Simulation summary

crystal  symmetry  case  theory  remark  result  experimental value
Cd3MgS2Se2 (010) surface  Cm, No. 8  4.2 Å film  HSE06@PBE  -  calculated band gap 3.2 eV  -
InTe  I4/mcm  (101) surface, 10.8 Å film  DFT (PBE)  -  work function 4.2 eV  -
LaYO3 (lanthanum yttrium oxide)  P21/m, No. 11  (010) facet, 5.6 Å film  DFT-LDA  -  electron affinity 1.6 eV  -
As4Se3S3  -  sheet  DFT-LDA  -  mean electron mass 0.89 m_e  -
corundum-type In2O3  R-3c, No. 167  -  DFT (r2SCAN)  -  calculated band gap 2.0 eV  optical gap = 3.7 eV (corundum (α))
SnSi5Ge6  Pm, No. 6  neutral Ge-on-Si antisite (Ge_Si) (site 4 of 5), 24-atom cell, from the pure elements  MACE-MPA-0 (machine-learned potential)  -  defect formation energy 0.0 eV  -
TiNbC2 (titanium niobium carbide)  R-3m, No. 166  (11-20) facet, 7.7 Å film  DFT (PBEsol)  -  surface energy 3.7 J/m2  -
3C-SiC (110) surface  -  6.2 Å film, hydrogen-capped  DFT (r2SCAN)  -  ionization energy 5.3 eV  -
ordered Zr0.5Hf0.5O2  I-4m2, No. 119  Ga on the Hf site (Ga_Hf), 1 in 5  DFT (PBE)  -  calculated widest gap near the Fermi level 4.130 eV; calculated gap between filled and empty levels 0.000 eV  -
GaLi2PTe (110) surface  P4/mmm, No. 123  5.0 Å film  DFT-LDA  doubtful: it includes the strain energy of another functional's geometry  surface energy 0.5 J/m2  -
hexagonal perovskite NiRbCl3  -  Cr on the Ni site (Cr_Ni), 1 in 6  hybrid DFT (HSE06)  -  calculated widest gap near the Fermi level 1.956 eV; calculated gap between filled and empty levels 0.660 eV; net spin moment of the cell 14 μB; largest spin moment on one atom 3.591 μB  -
Al3AsSb2 (11-20) surface  P3m1, No. 156  8.5 Å film  DFT (PBEsol)  -  calculated smallest direct gap 1.039 eV  -
anhydrite (CaSO4)  -  (001) facet, 14.0 Å film  hybrid DFT (HSE06)  -  calculated band gap 7.2 eV  -
ordered GeAs0.5P0.5  Cm, No. 8  2D sheet, 2 layers  PBE0@PBE  doubtful  ionization energy 5.2 eV  -
YSc2N3 (yttrium scandium nitride)  P-3m1, No. 164  -  DFT (PBE)  -  volume 13 Å³/atom  -
Ti3IrSi4  Pm  neutral Ti vacancy (site 2 of 3), 32-atom cell  DFT (PBEsol)  -  density of states within about 0.4 eV of the Fermi level 0.515 states/eV per atom  -
TaLi2SbO6 (11-20) surface  R-3, No. 148  7.8 Å film  DFT (PBE)  -  calculated smallest direct gap 2.137 eV  -
HfTiTe4  P-3m1  Bi substituting for Hf, 1 in 4  PBE+D3(BJ)  -  substitution energy 3.1 eV  -
Li-Ag-Cd compound LiAg2Cd  P4/mmm, No. 123  -  PET-MAD-S 1.6 (machine-learned potential)  -  bulk modulus 62 GPa  -
ordered GaSe0.5S0.5  Pmn21, No. 31  -  DFT (r2SCAN)  -  volume 24 Å³/atom  -
Ta-Ni-Al compound TaNiAl2  I-4m2, No. 119  (100) facet, 3.8 Å film  DFT (PBE)  -  work function 4.0 eV  -
Zn2PI  R3m  sheet, 4 layers  PBE+D3(BJ)  -  mean electron mass 0.17 m_e  -
Mn3Fe3Sb2P  P-6  -  DFT (r2SCAN)  -  density 7.647 g/cm³; mean distance to the nearest neighbour 2.387 Å; lattice constant a 6.594 Å; lattice constant c 3.499 Å; mean distance from P to its 9 nearest neighbours 2.387 Å; mean distance from Sb to its 9 nearest neighbours 2.682 Å  -
MgNiCr2O8  C2/m  -  DFT (PBEsol)  -  density 3.780 g/cm³; mean distance to the nearest neighbour 1.707 Å; lattice constant a 8.194 Å; lattice constant b 5.459 Å; lattice constant c 6.186 Å; β of the conventional cell 90.26 °  -
Au-Mg-Zn compound Au3Mg2Zn  P-3m1, No. 164  -  DFT (PBEsol)  -  density 11.80 g/cm³; mean distance to the nearest neighbour 2.756 Å; lattice constant a 4.535 Å; lattice constant c 5.568 Å; mean distance from Zn to its 8 nearest neighbours 2.775 Å; mean distance from Mg to its 8 nearest neighbours 2.781 Å  -
6R-PbI2  -  2D sheet, 1 layer  hybrid DFT (HSE06)  -  calculated smallest direct gap 3.671 eV  PbI2 (P63mc): optical gap = 2.58 eV (nanostructure, 3 layers, 3 nm, 4 K, exciton photoluminescence peak wavelength)
HfSnO4  Cmmm  (010) surface, 13.8 Å film  MACE-MPA-0 (machine-learned potential)  -  surface energy 1.0 J/m2  -
Mg-Al compound MgAl2  -  thin (11-20)-oriented layer, about 7 Å thick ({110} on the underlying cubic axes), with Cd for the outermost Al  DFT-LDA  -  work function 3.9 eV  -
ordered Hf0.4Ti0.6N  C2/m, No. 12  -  DFT (PBEsol)  -  density of states within about 0.4 eV of the Fermi level 0.376 states/eV per atom  -
NbMoB4 (niobium molybdenum boride)  Pmmm, No. 47  neutral Nb-on-Mo antisite (Nb_Mo), 24-atom cell  DFT-LDA  -  density of states within about 0.4 eV of the Fermi level 0.390 states/eV per atom  -
Ir-Co-Al compound IrCoAl2  P4/mmm, No. 123  (110) facet, 6.2 Å film  DFT (PBEsol)  -  density of states within about 0.2 eV of the Fermi level 0.696 states/eV per atom; largest spin moment on one atom 0.000 μB  -
B1 RbF  -  -  HSE06@PBE  -  calculated smallest direct gap 7.888 eV  band gap = 10.0 eV (cubic NaCl)